Q: What does r2SCAN give for Li1 Mn2 Rh3 in P4/mmm, No. 123?
A: The density of electronic states g(E) within roughly 0.4 eV on either side of the Fermi level is 0.850 states/eV per atom, the spin polarization around the Fermi energy is 52.93 % and the largest local magnetic moment (spin contribution) is 3.684 μ_B.

Task: estimate the PBEsol result for N4 Nb4 Ta3 V1 Zr4 in I4mm, No. 107.
Answer: density of electronic states g(E) within roughly 0.4 eV on either side of the Fermi level 0.716 states/eV per atom and mixing energy relative to ZrTaNbN and ZrNbVN in the P4mm structure 15.01 meV atom⁻¹

Task: estimate the PBEsol result for Al3 Pd2 U1 in P6/mmm, No. 191 (remark: not the ground state).
Answer: density of electronic states g(E) within roughly 0.4 eV on either side of the Fermi level 1.317 states/eV per atom, spin polarization around the Fermi energy 64.41 % and largest local magnetic moment (spin contribution) 1.938 μ_B
Measurements on it find an ordered moment of 0.85 μB (hexagonal, for U).

Task: estimate the r2SCAN+SOC result for Ag2 Au1 Mg3 in P$\bar{3}$m1, No. 164.
Answer: density of electronic states g(E) within roughly 0.4 eV on either side of the Fermi level 0.258 states/eV per atom